Calculated properties

Compound	Symmetry	Functional	Result	measured
delafossite ScAgO₂	-	HSE	theoretical minimum direct band gap 4.16 eV; bandgap calculated with spin–orbit coupling (SOC) 3.53 eV; calculated density 5.54 g/cm3; energy relative to the most stable decomposition products -28 meV per atom	optical gap = 3.8 eV (powder, diffuse reflectance)
cubic strontium titanium trioxide	Pm3̄m	HSE	theoretical minimum direct band gap 3.71 eV	smallest direct gap = 3.75 eV (perovskite, ellipsometry)
GaZn₂CuTe₄	I4̄2m	HSE	theoretical minimum direct band gap 1.70 eV	-
Zn₃Rb₂O₄	C2/c	HSE	theoretical minimum direct band gap 3.13 eV	-
Au₂SrO₄	I4₁/a	r2SCAN0	theoretical minimum direct band gap 4.39 eV; calculated density 9.39 g/cm3; energy relative to the most stable decomposition products -203 meV per atom	-
ordered In₁.₅Ga₀.₅O₃	R3	HSE	theoretical minimum direct band gap 3.15 eV; bandgap calculated with spin–orbit coupling (SOC) 3.07 eV	-
SiS (silicon(II) sulfide)	Cmc2₁	HSE	theoretical minimum direct band gap 0.90 eV	-
alpha-YPS	P1̄	HSE	theoretical minimum direct band gap 6.49 eV; bandgap calculated with spin–orbit coupling (SOC) 6.48 eV	-
Ga2TeS2	Cc	HSE	theoretical minimum direct band gap 1.53 eV	-
SnFe₂S₄	Pnma	HSE	theoretical minimum direct band gap 2.13 eV; bandgap calculated with spin–orbit coupling (SOC) 2.09 eV	-
3R-moly disulfide	R3m	HSE06+D3	theoretical minimum direct band gap 2.35 eV; calculated density 5.34 g/cm3; energy relative to the most stable decomposition products -259 meV per atom	density = 5.0098 g/cm³ (3R, single crystal)
Ti₃Ba₃O₈	C2/m	HSE	theoretical minimum direct band gap 0.93 eV; calculated density 5.78 g/cm3; energy relative to the most stable decomposition products 29 meV per atom	-
SnBeK₂Te₄	I4̄2m	HSE	theoretical minimum direct band gap 1.72 eV	-
cubic ruthenium ditelluride	-	r²SCAN	theoretical minimum direct band gap 0.51 eV	-
YBiO3	R3c	HSE	theoretical minimum direct band gap 4.33 eV	YBiO3 (defective fluorite-type cubic, Fm-3m): smallest direct gap = 3.6 eV (film, spectroscopic ellipsometry and optical transmission)
AlZnSbTe	R3m	HSE	theoretical minimum direct band gap 2.05 eV	-
Li2Ga7	Cm	HSE	theoretical minimum direct band gap 0.89 eV	-
ZrS₂ (zirconium disulphide)	P3̄m1	HSE06+D3	theoretical minimum direct band gap 2.21 eV; bandgap calculated with spin–orbit coupling (SOC) 1.37 eV; calculated density 4.02 g/cm3; energy relative to the most stable decomposition products -48 meV per atom	band gap = 1.7 eV (1T), density = 3.87 g/cm³ (hexagonal)
SnZnCuAgTe₄	I4̄	HSE06+D3	theoretical minimum direct band gap 0.60 eV; bandgap calculated with spin–orbit coupling (SOC) 0.36 eV; calculated density 6.21 g/cm3; energy relative to the most stable decomposition products 38 meV per atom	-
MoLuO₄	C2/c	HSE	theoretical minimum direct band gap 1.56 eV; bandgap calculated with spin–orbit coupling (SOC) 1.49 eV; calculated density 7.90 g/cm3; energy relative to the most stable decomposition products 21 meV per atom	-
SiSeS	Ima2	HSE	theoretical minimum direct band gap 3.48 eV; bandgap calculated with spin–orbit coupling (SOC) 3.21 eV	-
AlInCu₂S₄	I4̄	HSE	theoretical minimum direct band gap 2.07 eV; bandgap calculated with spin–orbit coupling (SOC) 2.05 eV	-
Sr2PbO4-type dicadmium stannate	-	HSE	theoretical minimum direct band gap 2.12 eV; calculated density 7.63 g/cm3; energy relative to the most stable decomposition products 21 meV per atom	-
ZnHg₂Te₃	Imm2	HSE	theoretical minimum direct band gap 0.61 eV	-